Q: What does r²SCAN-L give for Ni2P (space group I4/mcm) (at 8 GPa) (remark: doubtful: it relaxed to a cell whose proportions differ from the given one's by over 8%)?
A: The volume is 11.2 Å³/atom.
Experiment gives Ni2P (P-62m) at ambient pressure a volume of 11.17 Å³/atom (diffraction).

Task: estimate the HSE06 result for AlMo₄ intermetallic (space group I4/m).
Answer: volume 15.2 Å³/atom

Task: estimate the MACE-MPA-0 (machine-learned potential) result for Nb₆V intermetallic (space group C2/m).
Answer: volume 17.6 Å³/atom

Q: What does r²SCAN+SOC give for B₂Bi₇Ga₂In₃ (space group R3m)?
A: The volume is 31.9 Å³/atom.

Q: What does r2SCAN give for AtCu (space group F4̄3m)?
A: The volume is 30.4 Å³/atom.

Task: estimate the PET-OMAD-S (machine-learned potential) result for RbLaS₂ (rubidium lanthanum sulfide) (space group P3̄m1).
Answer: volume 30.1 Å³/atom
When RbLaS2 (R-3m) is measured, the volume is 30.54 Å³/atom (293 K, diffraction).

Q: What does r2SCAN give for MgCuAs (space group P63/mmc)?
A: The volume is 16.9 Å³/atom.
Experimentally, MgCuAs (P4/nmm) has a volume of 16.31 Å³/atom (diffraction).

Q: What does PBEsol give for In₂GaAlO₆ (indium gallium aluminum oxide) (space group P6̄m2) (under 20 GPa pressure)?
A: The volume is 10.3 Å³/atom.

Q: What does PBEsol give for TiS (space group P-6m2)?
A: The volume is 14.3 Å³/atom.
In experiments on TiS (R-3m), the volume is 14.86 Å³/atom (diffraction).

Q: What does r2SCAN give for HgSnBi2 (space group I-42d)?
A: The volume is 38.5 Å³/atom.

Task: estimate the AM05 result for Y3InN (space group Pm-3m).
Answer: volume 21.8 Å³/atom

Q: What does r²SCAN+D3(BJ)-ATM give for SrCu₃S₄ (strontium copper sulfide) (space group Cmmm)?
A: The volume is 21.4 Å³/atom.

Task: estimate the TM result for Sc₂GaAl₂N₅ (scandium gallium aluminum nitride) (space group I4̄m2).
Answer: volume 12.2 Å³/atom

Task: estimate the PBEsol result for AsCu₃Se₄ (space group P4̄3m) (under 0.5 GPa pressure).
Answer: volume 20.9 Å³/atom

Q: What does PBEsol give for cubic Laves phase Cr₂Ta?
A: The volume is 13.4 Å³/atom.
When Cr2Ta (P63/mmc) is measured, the volume is 14.11 Å³/atom (diffraction).

Task: estimate the r2SCAN result for ScZrSnN (space group P-3m1).
Answer: volume 17.1 Å³/atom

Task: estimate the HSE06 result for Ca₂Pt₂Sn intermetallic (space group Immm).
Answer: volume 22.8 Å³/atom

Task: estimate the LDA result for rock-salt NaF (space group Fm-3m) (-3% biaxial strain in the (111) plane).
Answer: volume 11.1 Å³/atom
Experiment gives unstrained NaF (Fm-3m) a volume of 12.44 Å³/atom (303 K, diffraction).

Q: What does SevenNet-l3i5 (machine-learned potential) give for Fe2Si (space group P-3m1) (-0.5% biaxial strain in the (0001) plane)?
A: The volume is 10.7 Å³/atom.

Task: estimate the Stillinger-Weber (force field) result for Cd₅S₂Se₂Te₂Zn (space group Cm).
Answer: volume 27.8 Å³/atom

Q: What does PBEsol give for Mg2Ni (space group I4/mcm)?
A: The volume is 16.7 Å³/atom.
When Mg2Ni (P6222) is measured, the volume is 17.17 Å³/atom (diffraction).

Q: What does HSE06 give for RbNaZnS2 (space group C2/c)?
A: The volume is 25.8 Å³/atom.

Q: What does SevenNet-l3i5+D3(BJ) (machine-learned potential) give for rhombohedral sulphur (space group R3̄) (remark: doubtful: it relaxed to a cell whose proportions differ from the given one's by over 8%)?
A: The volume is 22.1 Å³/atom.
When it is measured, the volume is 24.10 Å³/atom (diffraction).

Task: estimate the PBEsol result for AsBSi₂ (space group I4̄2d).
Answer: volume 16.1 Å³/atom

Task: estimate the SCAN+rVV10 result for Cd₅SSeTe₃ (space group R3m).
Answer: volume 31.2 Å³/atom

Task: estimate the SG4 result for MgCd₂HgTe₄ (magnesium cadmium mercury telluride) (space group P4̄2m) (under 4 GPa pressure).
Answer: volume 31.3 Å³/atom

Q: What does TM give for Ac₂BrH₂P (space group P3̄m1)?
A: The volume is 21.8 Å³/atom.

Q: What does MACE-MPA-0 (machine-learned potential) give for Au₅SbSi (space group P4/mmm)?
A: The volume is 19.3 Å³/atom.

Q: What does SevenNet-0 (machine-learned potential) give for Al3GaTe6 (space group P1)?
A: The volume is 32.9 Å³/atom.

Task: estimate the PBEsol result for MgS₂Se₂Te₂Zn₅ (space group C2).
Answer: volume 23.6 Å³/atom

Q: What does PBEsol give for As₂BGaIn₂Sb₂ (space group Pmm2)?
A: The volume is 25.4 Å³/atom.

Task: estimate the PBEsol result for AuCNO (space group Cmcm) (remark: doubtful: two programs disagree under PBEsol).
Answer: volume 16.6 Å³/atom